Simulation summary

Compound & Space group & Functional & Atomic volume [Å3/atom] & measured \\
\hline
RbLiO & P4/nmm & r²SCAN+rVV10 & 15 & RbLiO (Pnma): volume 17.11 Å³/atom (diffraction) \\
GaMo$_5$ & No. 164 & r²SCAN & 15 & - \\
Ti6NiSb6 & P-62m & r²SCAN & 21 & - \\
Be7HgPo4Te4 & C2 & r²SCAN & 25 & - \\
TlAuS2 & Cmcm & HSE06 & 31 & - \\
Sc2Zr3HgB8Bi & P3m1 & r²SCAN & 13 & - \\
Ga$_2$S$_3$ & No. 165 & r²SCAN+rVV10 & 27 & Ga2S3 (Cc): volume 21.34 Å³/atom (294 K, diffraction) \\
CeSi$_2$ & No. 191 & r²SCAN & 20 & - \\
BeIn$_2$O$_6$Si & No. 14 & r²SCAN & 11 & - \\
full-Heusler Fe$_2$SiZr & - & r²SCAN & 13 & - \\
AlMoO$_3$ & No. 148 & r²SCAN+U & 10 & - \\
CaPt3O4 & Pm-3n & r²SCAN & 12 & - \\